Simulation summary

crystal & symmetry & case & method & remark & result & experiment \\
\hline
TiZr2S3Se3 & P3m1 & on the lattice of HfZr2S3Se3 & r2SCAN+D3(BJ) & - & mean nearest-neighbour distance 2.575 Å; ⟨d⟩ from the Ti site to its 6 NNs 2.542 Å & - \\
B$_5$N$_4$As & I$\bar{4}$, no. 82 & - & GFN1-xTB (tight binding) & - & hole eff. mass (directional harmonic avg.) 0.807 m_e; VRH shear modulus G 247.8 GPa; Young's modulus (Voigt–Reuss–Hill average) 581.5 GPa; elastic constant C$_{11}$ 603.5 GPa; elastic constant C$_{12}$ 114.5 GPa & - \\
InRhLi$_2$ & F$\bar{4}$3m, no. 216 & on the lattice of Li2AgIn & DFT-LDA & - & mean density of states in a window of roughly ±0.2 eV centred on E$_F$ 0.380 states/eV per atom; ⟨v$_F$⟩ 7.108 10⁵ m/s & - \\
Sn$_3$S$_2$Se$_4$ & Cm, no. 8 & - & DFT-LDA & - & calculated band-gap energy 0.60 eV & - \\
BePbSb2 & I-42d & +1% biaxial strain in the (100) plane & DFT (PBEsol) & without LO-TO splitting & highest phonon wavenumber at q = 0 (without LO–TO splitting) 480 cm-1 & - \\
In$_2$Ti$_6$N & Fm$\bar{3}$m, no. 225 & - & DFT (PBEsol) & - & formation energy -0.61 eV/atom & - \\
ZnAg2SiTe4 & I-42m & - & PET-OMat-S+D3(BJ) (machine-learned potential) & - & mean atomic volume 29.4 A^3/atom & - \\
Ge3In2S6 & R3m & on the lattice of Ge3Bi2S6 & DFT-LDA & - & mean density of states in a window of roughly ±0.4 eV centred on E$_F$ 0.190 states/eV per atom & - \\
orthorhombic CdP$_2$ & - & -0.5% uniaxial strain along [010] & DFT (PBEsol) & - & min. optical phonon freq. at Γ (imag. as negative) 56.37 cm-1; orientationally averaged electronic relative permittivity ε$_r$,∞ 10.04; directionally averaged long-wavelength refractive index 3.168 & unstrained CdP2 (P43212): refractive index 3.281 (single crystal, at 632.8 nm, along c, 293 K); unstrained CdP2 (tetragonal): electronic permittivity 7.7 (single crystal, along c, 300 K, infrared reflectivity oscillator fit) \\
In2GaAlO6 & P-6m2 & +1.6% biaxial strain in the (0001) plane & DFT (r2SCAN) & - & mean atomic volume 11.4 A^3/atom & - \\
Zr2AuZn & I4/mmm & - & DFT (PBEsol) & - & elastic constant C$_{13}$ 114.8 GPa; elastic constant C$_{33}$ 197.2 GPa; elastic constant C$_{44}$ 79.04 GPa; Drude plasma energy ħω_p along the c axis 5.013 eV; direction-averaged resistivity scaling figure of merit (ρ$_{0λ}$) 7.786 10⁻¹⁶ Ω m²; product of resistivity and electron mean free path in the ab plane 6.640 10⁻¹⁶ Ω m² & - \\
ZrBaN$_2$ & I$\bar{4}$2d, no. 122 & - & PET-OMat-S (machine-learned potential) & - & elastic Debye temperature θ$_D$ 301.6 K & - \\
Al$_2$In$_2$AsP$_3$ & R3m, no. 160 & - & hybrid DFT (HSE06) & - & calculated lowest direct bandgap 1.775 eV & - \\
HgMg3S2Te2 & R3m & - & DFT (PBEsol) & doubtful: the gap is so narrow that the bands may be inverted & effective mass of electrons 0.07 m_e & - \\
Sc6Co3IrSn2 & I4mm & - & DFT (PBEsol) & - & E$_{mix}$ (ref. Sc$_3$Ir$_2$Sn and Sc$_3$Co$_2$Sn, both P4/mmm) -2.694 meV/atom; Voigt-Reuss-Hill Poisson ratio ν$_{VRH}$ 0.305; longitudinal wave speed c$_L$ in a polycrystal 4.752 km/s; speed of sound (shear waves, polycrystal) 2.517 km/s; elastic Debye temperature θ$_D$ 323.1 K & - \\
Zn$_3$Be$_2$S$_4$Se & I$\bar{4}$m2, no. 119 & +1.2% shear strain between [100] and [001] & DFT (PBEsol) & - & static dielectric constant ε$_0$ 8.5 & - \\
Al$_2$Ga$_3$AsSb$_4$ & Imm2, no. 44 & +1.5% uniaxial strain along [010], other dimensions held & r2SCAN-L & - & energy relative to the unstrained structure 2.073 meV/atom; applied uniaxial stress (σ > 0 for tension) 1.510 GPa & - \\
AlTa$_2$Zr$_3$ & Cmmm, no. 65 & - & hybrid DFT (HSE06) & doubtful: the cell and its end members may not have kept one structure & E$_{mix}$ (ref. Ta$_5$Al and Zr$_5$Al, both Cmmm) 86.50 meV/atom & - \\
Ba$_3$Ca & Fm$\bar{3}$m, no. 225 & - & DFT-LDA & - & mean atomic volume 49.6 A^3/atom & - \\
InAgCu & Cc, no. 9 & - & hybrid DFT (HSE06) & - & formation energy -0.03 eV/atom & - \\
NiRh$_5$ & P4/mmm, no. 123 & -1% uniaxial strain along [001] & MACE-MPA-0 (machine-learned potential) & - & mean atomic volume 13.7 A^3/atom & - \\
MgGa2SiAs4 & I-42m & - & DFT (r2SCAN) & - & calculated lowest direct bandgap 1.189 eV & - \\
Cd$_3$HgSTe$_3$ & R3m, no. 160 & - & B3LYP & - & calculated lowest direct bandgap 0.881 eV & - \\
Zn$_2$ZrMg & P4/mmm, no. 123 & - & DFT (PBEsol) & - & bulk modulus B$_0$ 81 GPa & - \\